PBE run on Ba₂ZrTiO₆ in No. 38, -1% uniaxial strain parallel to [100] finished: atomic volume = 14.4 Å³ per atom
PBEsol run on SnWO₅ in No. 107 finished: atomic volume = 18.7 Å³ per atom
r²SCAN+rVV10 run on C15 SrPd₂ finished: atomic volume = 20.0 Å³ per atom [experiment: volume 19.97 Å³/atom (diffraction)]
PBE run on Cd4Mn2Se3Te3 in Pm, -1.2% biaxial strain in the (001) plane finished: atomic volume = 31.1 Å³ per atom
PBEsol run on La₂PtAuAl₆ in No. 8, at a pressure of 1 GPa finished: atomic volume = 20.1 Å³ per atom
r²SCAN+D3(BJ) run on Mo₃ReS₈ in No. 44 finished: atomic volume = 17.8 Å³ per atom
PET-OMat-S (machine-learned potential) run on CuPt-ordered InGaSb₂ in No. 160, +1.2% (0001) biaxial strain finished: atomic volume = 33.9 Å³ per atom
PBE run on AlCNi₃ in No. 221 finished: atomic volume = 10.7 Å³ per atom
PET-OMat-S (machine-learned potential) run on strontium disilicide in No. 213 finished: atomic volume = 23.5 Å³ per atom [experiment: volume 23.04 Å³/atom (diffraction)]
PBE run on Al₂Ga₂AsPSb₂ in No. 6 finished: atomic volume = 26.1 Å³ per atom
PET-MAD-S 1.6 (machine-learned potential) run on Cd₂TiSnO₆ in No. 146, -1.6% (0001) biaxial strain finished: atomic volume = 12.2 Å³ per atom
PBEsol run on Mn₂Fe₂Co in No. 8, +1.2% (001) biaxial strain (remark: doubtful) finished: atomic volume = 10.3 Å³ per atom
Stillinger-Weber (force field) run on Zn₂SSe in No. 156, -1.2% (0001) biaxial strain finished: atomic volume = 21.0 Å³ per atom
SevenNet-l3i5 (machine-learned potential) run on HfZrN₂ in No. 123 finished: atomic volume = 12.0 Å³ per atom
PET-OMat-S (machine-learned potential) run on ScBi₂FeO₆ in No. 146, +2.25% (0001) biaxial strain (remark: not the ground state) finished: atomic volume = 13.9 Å³ per atom
PBEsol run on indium niobate in No. 65, +1.2% (010) biaxial strain finished: atomic volume = 12.5 Å³ per atom [experiment: unstrained InNbO4 (P2/c): volume 11.96 Å³/atom (diffraction)]
MACE-MPA-0 (machine-learned potential) run on AsNbO₄ in No. 65 finished: atomic volume = 12.5 Å³ per atom
PBE run on Zr₄Mo₂BN in No. 164 finished: atomic volume = 16.5 Å³ per atom
PET-MAD-S 1.6 (machine-learned potential) run on GaAlAsSb in No. 160 finished: atomic volume = 25.8 Å³ per atom
PET-MAD-S 1.6+D3(BJ) (machine-learned potential) run on GeSn₃S₅Se₃ in No. 6, +1.6% (001) biaxial strain finished: atomic volume = 23.6 Å³ per atom
PET-OMat-S (machine-learned potential) run on TiTaSiGe in No. 47, -1.5% (001) biaxial strain finished: atomic volume = 15.9 Å³ per atom
PET-OMat-S (machine-learned potential) run on HfRhGe in No. 189, -3% (101̄0) biaxial strain finished: atomic volume = 16.1 Å³ per atom
PBEsol run on MoRuN₂ in No. 194 finished: atomic volume = 9.7 Å³ per atom
LDA run on Hg₄CdTe₅ in No. 44 finished: atomic volume = 33.5 Å³ per atom